{"compound": "Mg3B6C8", "space_group": "C2221", "method": "r²SCAN", "ρ_calc [g/cc]": 2.43, "energy relative to competing phases [meV atom⁻¹]": 28, "energy of cohesion [eV/atom]": 6.24}
{"compound": "triclinic Ni9O10", "space_group": "P-1, #2", "method": "r²SCAN+U", "ρ_calc [g/cc]": 6.39, "energy relative to competing phases [meV atom⁻¹]": 42}
{"compound": "triclinic Al2WAs4", "space_group": "P1, #1", "method": "r²SCAN+rVV10", "ρ_calc [g/cc]": 6.32, "energy relative to competing phases [meV atom⁻¹]": 102, "energy of cohesion [eV/atom]": 4.30, "total density of states (TDOS) at EF [per eV per atom]": 0.16}
{"compound": "orthorhombic Ga2SiTe5", "space_group": "Cmc21, #36", "method": "r²SCAN+rVV10", "ρ_calc [g/cc]": 5.31, "energy relative to competing phases [meV atom⁻¹]": 23, "energy of cohesion [eV/atom]": 3.17}
{"compound": "monoclinic CsSiNH4F14", "space_group": "P21, #4", "method": "r²SCAN", "ρ_calc [g/cc]": 2.66, "energy of cohesion [eV/atom]": 3.43}
{"compound": "triclinic Sr3O6S", "space_group": "P-1, #2", "method": "r²SCAN", "ρ_calc [g/cc]": 4.19, "energy relative to competing phases [meV atom⁻¹]": 126, "energy of cohesion [eV/atom]": 5.06}
{"compound": "orthorhombic Y2Ge3N4", "space_group": "Pma2, #28", "method": "r²SCAN", "ρ_calc [g/cc]": 5.63, "energy relative to competing phases [meV atom⁻¹]": 134, "energy of cohesion [eV/atom]": 5.14, "total density of states (TDOS) at EF [per eV per atom]": 0.01}
{"compound": "monoclinic V2YO5", "space_group": "P21/c, #14", "method": "r²SCAN+U", "ρ_calc [g/cc]": 4.95, "energy relative to competing phases [meV atom⁻¹]": 14}
{"compound": "orthorhombic Cu2KF6", "space_group": "Ima2, #46", "method": "r²SCAN+rVV10", "ρ_calc [g/cc]": 3.64, "energy relative to competing phases [meV atom⁻¹]": 17, "energy of cohesion [eV/atom]": 3.72, "total density of states (TDOS) at EF [per eV per atom]": 0.13}
{"compound": "monoclinic BiAlMnSc2", "space_group": "P21/m, #11", "method": "r²SCAN+rVV10", "ρ_calc [g/cc]": 5.73, "energy relative to competing phases [meV atom⁻¹]": 158, "energy of cohesion [eV/atom]": 4.07, "total density of states (TDOS) at EF [per eV per atom]": 0.33}
{"compound": "tetragonal Bi4Ag2PdLa2", "space_group": "P4mm, #99", "method": "r²SCAN+rVV10", "ρ_calc [g/cc]": 9.93, "energy relative to competing phases [meV atom⁻¹]": 74, "energy of cohesion [eV/atom]": 3.88, "total density of states (TDOS) at EF [per eV per atom]": 0.35}
{"compound": "triclinic Cu3Si4O10(OH)2·H2O", "space_group": "P1, #1", "method": "r²SCAN+U+rVV10", "ρ_calc [g/cc]": 3.61, "energy relative to competing phases [meV atom⁻¹]": 26}
{"compound": "orthorhombic SnBe4S4", "space_group": "Imm2, #44", "method": "r²SCAN+rVV10", "ρ_calc [g/cc]": 3.24, "energy relative to competing phases [meV atom⁻¹]": 132, "energy of cohesion [eV/atom]": 4.45, "total density of states (TDOS) at EF [per eV per atom]": 0.07}
{"compound": "BaO", "space_group": "P-4b2", "method": "r²SCAN", "ρ_calc [g/cc]": 4.53, "energy of cohesion [eV/atom]": 4.95, "lab value": "BaO (Fm-3m): cohesive energy = 5.04 eV per atom (with the zero-point motion left in, extrapolated to 0 K, from enthalpies of formation and atomisation); BaO (halite, Fm-3m): density = 6.09 g/cm³ (calculated from molar volume)"}
{"compound": "monoclinic RuMg3O5", "space_group": "Cm, #8", "method": "r²SCAN", "ρ_calc [g/cc]": 4.45, "energy relative to competing phases [meV atom⁻¹]": 41, "energy of cohesion [eV/atom]": 5.19, "total density of states (TDOS) at EF [per eV per atom]": 0.09}
{"compound": "SnGe7", "space_group": "P-43m", "method": "r²SCAN", "ρ_calc [g/cc]": 5.35, "energy relative to competing phases [meV atom⁻¹]": 35, "energy of cohesion [eV/atom]": 3.77, "total density of states (TDOS) at EF [per eV per atom]": 0.01}
{"compound": "orthorhombic AlNiBaSi2", "space_group": "Imm2, #44", "method": "r²SCAN", "ρ_calc [g/cc]": 4.84, "energy relative to competing phases [meV atom⁻¹]": 195, "energy of cohesion [eV/atom]": 4.28, "total density of states (TDOS) at EF [per eV per atom]": 0.37}
{"compound": "trigonal MoIn2O3", "space_group": "P3, #143", "method": "r²SCAN", "ρ_calc [g/cc]": 6.79, "energy relative to competing phases [meV atom⁻¹]": 49, "energy of cohesion [eV/atom]": 4.68, "total density of states (TDOS) at EF [per eV per atom]": 0.12}
{"compound": "RuNb2O7", "space_group": "C2/m", "method": "r²SCAN+rVV10", "ρ_calc [g/cc]": 4.97, "energy relative to competing phases [meV atom⁻¹]": 101, "energy of cohesion [eV/atom]": 6.34, "total density of states (TDOS) at EF [per eV per atom]": 0.14}
{"compound": "rhombohedral RhFe3NbHf", "space_group": "R3m, #160", "method": "r²SCAN", "ρ_calc [g/cc]": 10.29, "energy relative to competing phases [meV atom⁻¹]": 88, "energy of cohesion [eV/atom]": 5.61, "total density of states (TDOS) at EF [per eV per atom]": 0.49}
{"compound": "Al7C", "space_group": "P2/m", "method": "r²SCAN", "ρ_calc [g/cc]": 2.73, "energy relative to competing phases [meV atom⁻¹]": 80, "energy of cohesion [eV/atom]": 4.08, "total density of states (TDOS) at EF [per eV per atom]": 0.26}
{"compound": "orthorhombic SrRbBr3", "space_group": "Cmcm, #63", "method": "r²SCAN", "ρ_calc [g/cc]": 3.68, "energy relative to competing phases [meV atom⁻¹]": 6, "energy of cohesion [eV/atom]": 3.57}
{"compound": "Pt2ZnGa", "space_group": "I4/mmm", "method": "r²SCAN", "ρ_calc [g/cc]": 15.14, "energy of cohesion [eV/atom]": 4.53, "total density of states (TDOS) at EF [per eV per atom]": 0.21}
{"compound": "CoGa2TiO6", "space_group": "C2/c", "method": "r²SCAN+U", "ρ_calc [g/cc]": 5.18}
{"compound": "orthorhombic MnTa2B4", "space_group": "Immm, #71", "method": "r²SCAN", "ρ_calc [g/cc]": 10.92, "energy relative to competing phases [meV atom⁻¹]": 132, "energy of cohesion [eV/atom]": 6.85, "total density of states (TDOS) at EF [per eV per atom]": 0.23}
{"compound": "tetragonal spinel V2MnO4", "space_group": "I41/a, #88", "method": "r²SCAN+U", "ρ_calc [g/cc]": 4.72, "energy relative to competing phases [meV atom⁻¹]": -59, "lab value": "V2MnO4 (cubic spinel, Fd-3m): density = 4.76 g/cm³ (pycnometry)"}
{"compound": "Nd2CoMnO6", "space_group": "C2/c", "method": "r²SCAN+U", "ρ_calc [g/cc]": 7.21, "energy relative to competing phases [meV atom⁻¹]": 25}
{"compound": "Sn2GeO4", "space_group": "P2/c", "method": "r²SCAN+rVV10", "ρ_calc [g/cc]": 5.91, "energy relative to competing phases [meV atom⁻¹]": 70, "energy of cohesion [eV/atom]": 4.80}
{"compound": "tetragonal Al2MnMg2", "space_group": "I4/mmm, #139", "method": "r²SCAN", "ρ_calc [g/cc]": 3.01, "energy relative to competing phases [meV atom⁻¹]": 66, "energy of cohesion [eV/atom]": 2.86, "total density of states (TDOS) at EF [per eV per atom]": 0.40}
{"compound": "ZnNbF6", "space_group": "Cmmm", "method": "r²SCAN", "ρ_calc [g/cc]": 4.28, "energy relative to competing phases [meV atom⁻¹]": 78, "energy of cohesion [eV/atom]": 4.59}
{"compound": "tetragonal NbFeMnBa4SbO12", "space_group": "P42mc, #105", "method": "r²SCAN", "ρ_calc [g/cc]": 6.60, "energy relative to competing phases [meV atom⁻¹]": 17, "energy of cohesion [eV/atom]": 5.60}
{"compound": "Sr2SnWO6", "space_group": "R-3", "method": "r²SCAN", "ρ_calc [g/cc]": 6.79, "energy relative to competing phases [meV atom⁻¹]": 53, "energy of cohesion [eV/atom]": 5.81, "total density of states (TDOS) at EF [per eV per atom]": 0.01}